Simulation summary

Compound; Symmetry; measured; Theory; Result
Sr6Ti9ReO26; P-3m1; -; r2SCAN+U; net magnetization 0.00 μB/atom
intermetallic Mn6Fe; C2/m; -; DFT-r2SCAN; E_form 0.03 eV atom⁻¹
Hf2NbO6 (hafnium niobium oxide); P21/c; -; DFT-r2SCAN; E_form -3.44 eV atom⁻¹
BaTi5GaN2 (barium titanium gallium nitride); P-1; -; DFT-r2SCAN; volume per atom 18.2 Å³/atom
Ru2AgP3 (ruthenium silver phosphide); P21/m; -; r2SCAN+rVV10; volume per atom 14.7 Å³/atom
ZnTa2N4 (zinc tantalum nitride); P212121; -; DFT-r2SCAN; net magnetization 0.00 μB/atom
K3BiCd2O6 (potassium bismuth cadmium oxide); C2/m; -; r2SCAN+rVV10; "ρ 5.96 g/cm^3; energy relative to competing phases -54 meV atom⁻¹; atomisation energy per atom 3.58 eV atom⁻¹"
Bi2Se3 (bismuth selenide); Fddd; Bi2Se3 (R-3m): bulk modulus = 32.9 GPa (powder, equation-of-state fit); r2SCAN+rVV10; B_0 29 GPa
Ni3O4 (nickel oxide); Cmmm; -; DFT-r2SCAN; E_form -1.12 eV atom⁻¹
ErCrCoSi2; P4/mmm; -; DFT-r2SCAN; B_0 129 GPa
ScIn3Se6 (scandium indium selenide); R3m; -; r2SCAN+rVV10; volume per atom 26.9 Å³/atom
Fe2HfSe4 (iron hafnium selenide); P-1; -; r2SCAN+rVV10; volume per atom 23.0 Å³/atom